First-principles data

RbP11 in P2_1/m, #11; r²SCAN+rVV10; formation energy -0.16 eV per atom
LaO2H2F in P2_1/m, #11; DFT-r2SCAN; hole mass (along b) 1.6 m_e; hole mass (at 15° from c) 3.0 m_e; hole mass (at 15° from the normal to the bc plane) 7.4 m_e
Na3TiIr3S8 in R-3m, 193Ir Mössbauer spectrum; DFT-r2SCAN; isomer shift against Ir metal (Ir) -1.00 mm/s
IrCa4Ge in C2/c, #15; DFT-r2SCAN; magnetisation 0.024 T; spin polarisation at Fermi level -14 %
C10H18CaO5 in P-1; r²SCAN+rVV10; formation energy -0.63 eV per atom
C18H18Cl2F4N2Pd in P-1, #2; r²SCAN + spin-orbit coupling; valence spin splitting 0.00 meV; valence spin splitting coefficient α 0.00 eV Å; conduction spin splitting 0.00 meV; conduction spin splitting coefficient α 0.00 eV Å
GaScCa in P4/nmm, #129; DFT-r2SCAN; electrons per atom (filled shells, Sc 3d) 1.7; band centre from the Fermi level (filled shells, Sc 3d) -1.10 eV; electrons per atom (filled shells, Ga 4s) 1.4; band centre from the Fermi level (filled shells, Ga 4s) -5.86 eV; electrons per atom (filled shells, Ga 4p) 3.4; band centre from the Fermi level (filled shells, Ga 4p) -1.12 eV
Cd2CsCl5 in Cmcm, #63; r²SCAN+rVV10; hole mass (along c) 0.57 m_e; hole mass (along b) 7.1 m_e; hole mass (along a) 24 m_e
C7H6ClNO3S in P2_1/c, #14; r²SCAN+rVV10; electron effective mass 7.50 electron masses
SnInPdMg in P3m1, #156; DFT-r2SCAN; mean Bader basin volume (Mg) 7.6 Å³; mean Bader basin volume (Pd) 26.6 Å³; mean Bader basin volume (In) 29.3 Å³; mean Bader basin volume (Sn) 28.5 Å³
CrTiGe in P-62m, #189; DFT-r2SCAN; formation energy -0.44 eV per atom
Ag5BaS4 in P-1, #2; DFT-HSE06; calculated band gap 0.00 eV
Ti6N5 in C2/m; DFT-r2SCAN (remark: metallic, and in good metals electrons carry most of the heat); bulk over shear modulus 1.54; longitudinal sound speed 9.40 km/s; transverse sound speed 5.55 km/s; mean sound speed 6.15 km/s; Debye temperature 841 K; minimum lattice thermal conductivity 2.4 W/(m K)
Ni3Zr4As8 in P-4m2, #115; DFT-r2SCAN; nearest neighbours (Ni–As) 2.27 Å; nearest neighbours (As–As) 2.70 Å; nearest neighbours (Zr–As) 2.85 Å
SrCu2F8 in I-4; r²SCAN + spin-orbit coupling; valence spin splitting 26 meV; conduction spin splitting 0.00 meV
PuKCl6 in C2/m, #12; r²SCAN+rVV10; electron effective mass 8.70 electron masses
Pt3CoSe8 in R-3m, #166; r²SCAN+rVV10; volume 21.3 Å³ per atom
InNbRu2 in P4/mmm, #123; DFT-r2SCAN (remark: metallic, and in good metals electrons carry most of the heat); bulk over shear modulus 2.34; longitudinal sound speed 5.62 km/s; transverse sound speed 2.93 km/s; mean sound speed 3.28 km/s; Debye temperature 386 K; minimum lattice thermal conductivity 1.0 W/(m K)
AgK5O2Te in P4/mmm, #123; r²SCAN+rVV10; gap slope with pressure -31.9 meV/GPa; calculated gap slope with log volume 0.82 eV; calculated least direct gap slope with log volume 0.59 eV; hydrostatic bulk modulus 25.7 GPa
Bi3W2SbO12 in P1; DFT-r2SCAN; electrons per atom (filled shells, Bi 6s) 1.8; band centre from the valence band top (filled shells, Bi 6s) -8.39 eV; electrons per atom (filled shells, Bi 6p) 1.3; band centre from the valence band top (filled shells, Bi 6p) -3.83 eV; electrons per atom (filled shells, W 5d) 3.1; band centre from the valence band top (filled shells, W 5d) -5.03 eV
GaZr in I4_1/amd, #141; DFT-r2SCAN; mean interband ε2 from 800 to 2500 nm 28
Nb2NiO6 in P1, #1; r²SCAN+U; volume 11.4 Å³ per atom; vs lab value: Nb2NiO6 (Pbcn): volume 11.16 Å³/atom (diffraction)
Bi3Sr6O in Cmc2_1, #36; r²SCAN+rVV10; field gradient Vzz (O) -0.83 ×10²¹ V/m²; field gradient's asymmetry (O) 0.11; quadrupole coupling size (O) 0.513 MHz; highest NQR line (O) 0.153 MHz
NbZn2In in P4/mmm; DFT-r2SCAN; formation energy -0.15 eV per atom